Crystal & Symmetry & Case & Theory & Remark & Result & lab value \\
\hline
yttrium copper zinc phosphide YCuZnP$_2$ & P3m1, trigonal & - & DFT (r2SCAN) & without LO-TO splitting & top optical phonon 340 cm-1 & - \\
RbLaSe2 & R-3m & - & r2SCAN+rVV10 & - & density 4.70 g/cm³; energy above competing phases -143 meV/atom; cohesive energy 4.69 eV/atom & - \\
cesium lithium yttrium iodide Cs$_2$LiYI$_6$ & Fm$\bar{3}$m, cubic & - & r2SCAN+rVV10 & - & net moment 0.0 μB/atom & - \\
F$_6$K$_2$Si & P$\bar{3}$m1, trigonal & - & DFT-PBEsol & - & density 3.00 g/cm³ & F6K2Si (hieratite, Fm-3m): density 2.668 g/cm³ (calculated from unit cell, X-ray) \\
Ca2BiI & R-3m & - & DFT (r2SCAN) & - & electronic permittivity 6.62 & - \\
KZnAs & P63/mmc & - & r2SCAN+rVV10 & - & net moment 0.0 μB/atom & - \\
lutetium platinum silicide LuPt$_2$Si & Pnma, orthorhombic & (110) surface plane & DFT (r2SCAN) & - & surface energy 1.6 J/m2 & - \\
potassium silver tantalum sulfide K$_2$AgTaS$_4$ & Fddd, orthorhombic & - & DD-r2SCANH with spin-orbit coupling & - & computed band gap 4.3 eV & - \\
potassium magnesium arsenide KMgAs & P4/nmm, tetragonal & - & DFT (r2SCAN) & - & net moment 0.0 μB/atom & - \\
half-Heusler BiLiMg & F$\bar{4}$3m, cubic & - & DFT (r2SCAN) & - & volume 26 Å³/atom & - \\
half-Heusler CdLiSb & - & - & r2SCAN+rVV10, harmonic & - & root-mean-square displacement of Sb along one axis at 298 K by r2SCAN with dispersion forces 0.1084 Å & - \\
sodium gallium oxide NaGaO$_2$ & R$\bar{3}$m, rhombohedral & - & a calculation of effective masses (r2SCAN on HSE06's structure, without spin-orbit coupling) & - & hole mass in the lightest direction 1.08 mₑ; hole mass in the heaviest direction 32.5 mₑ; holes' distance to the next band at their edge 0.49 eV; electrons' least distance to the next band, among the states near their edge 3.78 eV; holes' least distance to the next band, among the states near their edge 0.08 eV & - \\
monoclinic NaS$_2$Sb & - & - & r2SCAN+rVV10 & - & volume 24 Å³/atom & NaS2Sb (P-1): volume 23.95 Å³/atom (diffraction) \\
D019 MoRh$_3$ & P6$_3$/mmc, hexagonal & - & DFT (r2SCAN) & - & density 12.00 g/cm³; energy above competing phases -45 meV/atom; cohesive energy 5.75 eV/atom; states at Fermi level 0.84 per eV per atom & - \\
SmSI-type ClHfN & - & - & hybrid DFT (HSE06) & - & computed least direct gap 3.63 eV & smallest direct gap 4.0 eV (powder, optical spectroscopy) \\
chromium silicide Cr$_3$Si & Pm$\bar{3}$n, cubic & - & DFT (r2SCAN) & - & volume 11 Å³/atom & volume 11.81 Å³/atom (diffraction) \\
trigonal F$_6$GeK$_2$ & - & - & r2SCAN+rVV10 & - & density 3.61 g/cm³; energy above competing phases -72 meV/atom; cohesive energy 4.30 eV/atom & density 3.32 g/cm³ \\
Cs2InAlF6 & Fm-3m & - & DFT (r2SCAN) & - & electronic permittivity 2.62; lowest optical vibration at Γ 68 cm⁻¹; highest vibration at Γ, with the longitudinal shift 609 cm⁻¹ & - \\
cesium scandium oxide CsScO$_2$ & Fd$\bar{3}$m, cubic & - & hybrid DFT (HSE06) & - & computed band gap 4.4 eV & - \\
niobium iron silicide Nb$_4$FeSi & P4/mcc, tetragonal & - & DFT (r2SCAN) & - & largest atomic moment 1.86 μB; magnetisation 0.00 T; size of the spin polarisation at Fermi level 0.0 %; lead of parallel spins over the best other order -19 meV per magnetic atom & - \\
yttrium silver sulfide YAgS$_2$ & R3m, rhombohedral & - & DFT (r2SCAN) & - & energy of formation -1.5 eV/atom & - \\
cesium hafnium fluoride Cs$_2$HfF$_6$ & P$\bar{3}$m1, trigonal & - & r2SCAN+rVV10 & - & net moment 0.0 μB/atom & - \\
cubic LiSbZn & - & - & HSE06+D3 & - & net moment 0.0 μB/atom & - \\
double perovskite Ba$_2$LuNbO$_6$ & - & - & hybrid DFT (HSE06) & - & computed band gap 4.5 eV & - \\